Simulation summary

- La4InSbS9 [P41212, No. 92]: PBE formation energy per atom -1.62 eV/atom
- zircon-type TmPO4: r2SCAN+D3 single-crystal elastic constant C33 408 GPa, single-crystal elastic constant C44 89.2 GPa, single-crystal elastic constant C66 22.6 GPa; vs measured: C44 67 GPa (zircon, earlier measurement), C66 16 GPa (zircon, earlier measurement)
- α-SnS [Pnma, No. 62]: BEEF-vdW lattice parameter a 11.721 Å, b-axis lattice constant 4.036 Å, length of lattice vector c 4.585 Å; vs measured: a = 11.19, b = 3.98, c = 4.33 Å (295 K, synchrotron powder XRD, on the paper's own axes)
- TlCl [Pm-3m, No. 221]: LDA single-crystal elastic constant C33 55.1 GPa, single-crystal elastic constant C44 14.6 GPa, single-crystal elastic constant C66 14.6 GPa; vs measured: C44 7.6 GPa (single crystal)
- rocksalt YSb: vdW-DF-cx aggregate shear modulus 38.1 GPa, isotropic Young's modulus 95.9 GPa, orientation-averaged Poisson's ratio 0.258, single-crystal elastic constant C11 166 GPa, single-crystal elastic constant C12 15.9 GPa, single-crystal elastic constant C13 15.9 GPa
- Cs2Hg3I8 [Cm], on the r2SCAN+rVV10 structure: QSGW with the vertex calculated E_g 3.55 eV
- thortveitite-type Mn2P2O7: HSE06 (remark: in its own antiferromagnetic order) magnetic moment per atom 0.00 μB per atom
- c-Zr3N4 [I-43d, No. 220]: r2SCANh calculated lowest direct bandgap 1.59 eV; vs measured: band gap 1.6 eV (cubic (c-Zr3N4))
- cubic diamond (C): revPBE aggregate shear modulus 510 GPa, isotropic Young's modulus 1090 GPa, orientation-averaged Poisson's ratio 0.0700, single-crystal elastic constant C11 1033 GPa, single-crystal elastic constant C12 117 GPa, single-crystal elastic constant C13 117 GPa; vs measured: shear modulus 535.7 GPa (295 K, Voigt-Reuss-Hill average of measured elastic constants), Young's modulus 1000 GPa (diamond, 298 K), Poisson's ratio 0.07 (diamond, indenter), C11 1079 GPa (diamond, single crystal, 298 K), C12 125 GPa (diamond, single crystal, 298 K, adiabatic)
- triphylite (LiFePO4): r2SCAN b-axis lattice constant 5.988 Å, length of lattice vector c 4.676 Å; vs measured: a = 10.33, b = 6.006, c = 4.69 Å (olivine, single crystal, 300 K, Pnma setting, powder XRD, on the paper's own axes)
- Fe2As [P4/nmm, No. 129]: optB86b-vdW single-crystal elastic constant C33 306 GPa, single-crystal elastic constant C44 23.1 GPa, single-crystal elastic constant C66 57.2 GPa
- Cu3Au-type Pd3Sn: r2SCAN+D3 lattice parameter a 3.978 Å; vs measured: a = 3.978 Å (ordered Cu3Au type)
- β-Ga2O3 [C2/m, No. 12]: vdW-DF-cx aggregate shear modulus 71.0 GPa, isotropic Young's modulus 186 GPa, orientation-averaged Poisson's ratio 0.313, single-crystal elastic constant C11 216 GPa, single-crystal elastic constant C12 113 GPa, single-crystal elastic constant C13 130 GPa; vs measured: shear modulus 88 GPa (β, 298 K, Voigt average of measured single-crystal stiffnesses), Young's modulus 261 GPa (β, single crystal, thin suspended crystal, nanomechanical resonator), Poisson's ratio 0.31 (single crystal, resonant ultrasound spectroscopy)
- rocksalt NaF, r2SCAN-optimized structure: r2SCAN with independent particles and HSE06's gap, at long wavelengths refractive index (RI) 1.33, optical anisotropy Δn 0.000; vs measured: refractive index 1.34
- TiAu2 [I4/mmm, No. 139]: revPBE+D3 μ_spin(Ti) 0.42 Bohr magnetons
- K3Cr2P3S12 [P21/c, No. 14]: PBE+U (remark: it relaxed far from the starting structure) volume per atom 29.2 Å³ per atom; vs measured: volume 26.15 Å³/atom (diffraction)
- A15 V3Ga [Pm-3n, No. 223]: SCAN lattice parameter a 4.798 Å; vs measured: a = 4.816 Å (A15)
- Cr2GeC MAX phase: LAK lattice parameter a 3.055 Å, length of lattice vector c 12.382 Å; vs measured: a = 2.95 Å (powder, X-ray diffraction)
- hcp Ho: vdW-DF-cx aggregate shear modulus 27.7 GPa, isotropic Young's modulus 68.6 GPa, orientation-averaged Poisson's ratio 0.240, single-crystal elastic constant C11 76.3 GPa, single-crystal elastic constant C12 21.4 GPa, single-crystal elastic constant C13 27.6 GPa; vs measured: shear modulus 26.7 GPa (low reliability), Young's modulus 67.08 GPa (A3 (hexagonal)), Poisson's ratio 0.255 (derived from other measured elastic data), C11 76.12 GPa (α, hcp, single crystal, 300 K, adiabatic), C12 25.6 GPa (single crystal), C13 21 GPa (hexagonal, single crystal, 298 K)
- BaMnF4 [Cmc21]: HSEsol calculated E_g 5.07 eV
- UB4 [P4/mbm, No. 127]: r2SCAN formation energy per atom -0.57 eV/atom; vs measured: formation enthalpy -245.6 kJ/mol, or -0.50909 eV/atom (298 K)
- B33 HfPt [Cmcm, No. 63]: LAK volume per atom 19.1 Å³ per atom; vs measured: HfPt (Pm-3m): volume 16.85 Å³/atom (diffraction)
- Fe4O5 [Cmcm]: HSE06+D3 (remark: D3 may have made this false) calculated E_g 0.00 eV
- Na2IrO3 [C2/m, No. 12]: HSE06 μ_spin(Ir) 0.49 Bohr magnetons; vs measured: ordered moment 0.22 μB (for Ir, at a low temperature, by neutron diffraction, on a single crystal)